| Compound | Space group | Method | Formation energy per atom [eV/atom] | observed |
|---|---|---|---|---|
| YCuTe2 | P63mc | r²SCAN+rVV10 | -1.0 | - |
| CoRuBe2 | Fm-3m | r²SCAN | -0.2 | - |
| thorium beryllium germanide (Th2Be3Ge) | P-6m2, No. 187 | r²SCAN | -0.3 | - |
| Fr3BP2 | P2_1/c, No. 14 | r²SCAN+rVV10 | -0.5 | - |
| thallium bismuth telluride (TlBiTe2) | R-3m, No. 166 | r²SCAN+rVV10 | -0.3 | - |
| zinc vanadium molybdenum oxide (ZnV2MoO9) | P4/n, No. 85 | r²SCAN | -2.2 | - |
| hafnium platinum germanide (HfPtGe) | Pnma, No. 62 | r²SCAN | -1.0 | - |
| intermetallic Na3YBi2 | P-3m1, No. 164 | r²SCAN+rVV10 | -0.6 | - |
| Ba2Ga2H9F | R3, No. 146 | r²SCAN | -0.7 | - |
| intermetallic Li3In | P4/mmm, No. 123 | r²SCAN | -0.3 | - |
| tin oxide (Sn2O3) | Pmn2_1, No. 31 | DFT-LDA | -1.7 | - |
| scandium titanium aluminum carbide (ScTi2AlC) | P4/mbm, No. 127 | r²SCAN+rVV10 | -0.6 | - |
| Zr4C2S3 | R3m, No. 160 | r²SCAN | -1.4 | - |
| Hg3(BO3)2 | R-3c, No. 167 | r²SCAN+rVV10 | -1.4 | - |
| Mg4SbS2Br | I-42m | r²SCAN+rVV10 | -1.2 | - |
| Cs3PdH4F | P4/mmm, No. 123 | r²SCAN+rVV10 | -0.9 | - |
| Cs2Li(OH)3 | P-62m | r²SCAN | -1.4 | - |
| lanthanum rhodium nitride (La2RhN3) | Immm, No. 71 | GGA-PBE | -0.9 | - |
| Sr2NbSbO6 | R-3, No. 148 | r²SCAN | -2.6 | - |
| KLiNb2O6 | R3 | r²SCAN | -2.7 | - |
| Rb2CeBr6 | Fm-3m | r²SCAN+rVV10 | -1.9 | - |
| BaAuTl2Bi | Cmcm | r²SCAN | -0.5 | - |
| platinum fluoride (PtF4) | Fdd2, No. 43 | r²SCAN | -1.4 | formation enthalpy = -681.2 kJ/mol (at 298 K, by solution calorimetry) |
| SrAlSiH | P3m1, No. 156 | HSE | -0.5 | - |